| Crystal | Space group | Case | Functional | Remark | Result | observed |
|---|---|---|---|---|---|---|
| zirconium phosphide ZrP | P63/mmc, #194 | - | DFT (PBEsol) | - | lowest optical phonon at the zone centre (negative if imaginary) 158.4 cm⁻¹ | - |
| Au3TaS3Te | R3m, #160 | - | DFT (PBEsol) | - | electron effective mass 0.23 m_e | - |
| zirconium niobium silicide ZrNb3Si2 | Fmm2, #42 | (010) plane strained biaxially by +1% | DFT (PBEsol) | - | volume 16.8 Å³/atom | - |
| lanthanum europium aluminum germanide LaEu2Al6Ge6 | P-31m, #162 | - | MS-PBEl | - | density of states within about 0.4 eV of the Fermi level 0.846 states/eV per atom; spin polarisation near the Fermi level 79.10 %; largest spin moment on one atom 6.564 μB | - |
| D019 Fe3Ga | P63/mmc | +3% biaxial strain in the (0001) plane, other dimensions held | GAM | - | density of states within about 0.2 eV of the Fermi level 1.022 states/eV per atom; spin polarisation near the Fermi level -68.72 %; largest spin moment on one atom 2.793 μB; energy relative to the unstrained cell 16.95 meV/atom; mean in-plane stress, positive in tension 7.519 GPa | unstrained Fe3Ga (Fm-3m): ordered moment = 2.5 μB (for Fe) |
| Zr5Se6Te4 | P-3m1, #164 | - | EV93 | - | density of states within about 0.4 eV of the Fermi level 0.258 states/eV per atom | - |
| In4GeSb2Te | I-42m, #121 | - | LAK | doubtful: it includes the strain energy of another functional's geometry | formation energy -0.30 eV/atom | - |
| L12 TaCo3 | Pm-3m, #221 | +1.5% uniaxial deformation along [111] | DFT (r2SCAN) | - | volume 11.8 Å³/atom | unstrained TaCo3 (Pm-3m): volume = 12.36 Å³/atom (diffraction) |
| ZrPdPtTl | F-43m | - | DFT (r2SCAN) | - | calculated band gap 0.00 eV | - |
| magnesium scandium tin nitride MgSc2SnN4 | Pmm2, #25 | - | DFT (r2SCAN) | - | volume 13.3 Å³/atom | - |
| intermetallic Ti2NbRu3 | Amm2, #38 | at the lattice parameters of Ti2NbCo3 | DFT (r2SCAN) | - | density of states within about 0.2 eV of the Fermi level 1.090 states/eV per atom | - |
| SnSi3C2Ge2 | Cm, #8 | at a pressure of 1.5 GPa | DFT (r2SCAN) | - | density of states within about 0.2 eV of the Fermi level 0.219 states/eV per atom | - |